Computed values

## CdZnS2 (P4/mmm)
PET-OMAD-S (machine-learned potential) results
cell volume per atom: 18.0 Å3/atom

## CaHfSiGeO7 (P1)
PBEsol results
remark: doubtful
orientationally averaged effective hole mass (harmonic average): 3.119 mₑ

## CO2 (P4_2/mnm), at 1 GPa
HSE06+D3 results
remark: doubtful: two programs disagree under rVV10
orientationally averaged effective hole mass (harmonic average): 2.630 mₑ

## CdO (Fm-3m), +1% biaxial strain in the (001) plane
vdW-DF3-opt2 results
cell volume per atom: 13.4 Å3/atom
experiment: unstrained CdO (Fm-3m): volume = 12.94 Å³/atom (diffraction)

## BeCu2PbSe4 (Ama2), +1.5% shear strain between [010] and [001]
r2SCAN results
average nearest-neighbor distance: 2.362 Å
distance from selenium to the closest atom in its first coordination shell: 2.263 Å
distance from Se to its farthest first-shell neighbor: 2.461 Å

## β-SrSi2 (I4_1/amd)
LAK results
remark: doubtful: it includes the strain energy of another functional's geometry
E_form: -0.28 eV/atom
experiment: formation enthalpy = -120.9 kJ/mol, or -0.4177 eV/atom (298 K, Knudsen effusion mass spectrometry and weight loss)

## MoIr (Pmma)
r2SCAN results
cell volume per atom: 14.8 Å3/atom

## C7H5NO5 (P-1), +1.6% biaxial strain in the (100) plane
r2SCAN+D3(BJ) results
remark: doubtful
electron band mass: 3.69 mₑ